Calculated properties

PBEsol run on hafnium titanate (HfTiO4) (I41md) finished: static dielectric constant = 141; vs measured: HfTiO4 (alloy, Pbcn): static permittivity = 33 (293 K, dielectric measurement at 1 kHz)
PBE run on CdMnTe2 (P-3m1) (remark: not the ground state) finished: average volume per atom = 27 Å^3/atom
MACE-MPA-0 (machine-learned potential) run on Sr2AsH (P4/mmm) finished: average volume per atom = 26 Å^3/atom
MACE-MPA-0 (machine-learned potential) run on Sc2InAlN4 (Pmmm) finished: G_VRH = 127.3 GPa, Young's modulus E in the Hill approximation = 315.8 GPa, ω_max(Γ) of the simulation cell = 577.2 cm^-1
BLYP+D3 run on Ga2SeS (P3m1), Cl(Se) defect (site 4 of 4), 1 of 12 replaced finished: computed energy gap between occupied and unoccupied states = 0.000 eV
MACE-MPA-0 (machine-learned potential) run on MgSn2Br6 (P-31m) finished: G_VRH = 8.32 GPa, Young's modulus E in the Hill approximation = 22.71 GPa, elastic stiffness c11 = 37.76 GPa, elastic stiffness c12 = 25.78 GPa, elastic stiffness c13 = 22.40 GPa, elastic stiffness c33 = 37.32 GPa
vdW-DF-C09 run on (100)-oriented ZrMoTe8 surface (P422), 19.4 Å thick finished: surface energy per unit area = 0.3 J/m²
PBE0 run on CuAu-ordered GaAlN2, neutral V(N) defect, 32 atoms per supercell (remark: doubtful: the moment doesn't fit the electron count, so bands are partly filled on this k-mesh) finished: computed maximum gap around the Fermi energy = 2.721 eV, computed energy gap between occupied and unoccupied states = 0.000 eV, total spin magnetic moment of the cell = 0.750 μ_B, maximum site-projected spin moment = 0.119 μ_B
PBE run on (101)-oriented tetragonal thallium monoselenide surface, 8.1 Å thick finished: electron affinity (EA) = 4.1 eV
PBEsol run on Ni3Sn2Sb2 (C2/m) finished: electronic density of states near the Fermi level (within about 0.2 eV) = 0.423 states/eV per atom
r2SCAN run on zirconium(III) nitride (ZrN) (Immm), Hf(Zr) defect, doped with 25% hafnium and biaxially strained by +3% in the (110) plane finished: electronic density of states near the Fermi level (within about 0.4 eV) = 0.316 states/eV per atom
PBE run on Heusler MnCo2Ge, neutral V(Ge) defect, 32 atoms per supercell finished: average outward displacement of the defect's nearest neighbors = -0.020 Å, maximum atomic displacement in the host lattice = 0.050 Å
LDA run on InGaN2 (P3m1), C(N) defect (next to 1 Ga and 3 In), at a (0001) biaxial strain of +0.75% (ordered structure's axes), site fraction 1/18 finished: length of lattice vector a = 3.349 Å, c = 5.449 Å, average distance from the impurity site to the 4 nearest atoms = 2.058 Å, volumetric strain based on volume per atom = 0.550 %
PBEsol run on In2Al2As3Sb (Pmm2) finished: average electron effective mass = 0.04 m0
LDA run on Ag5CuSn2 (P21/m), Bi substituting for Sn (next to 11 Ag and 1 Cu), 12.5% Bi (remark: doubtful) finished: electronic density of states near the Fermi level (within about 0.4 eV) = 0.268 states/eV per atom
PBEsol run on AlB2-type NbB2 (P6/mmm), (11-20) surface, 9.3 Å film (remark: doubtful) finished: electronic density of states near the Fermi level (within about 0.2 eV) = 0.315 states/eV per atom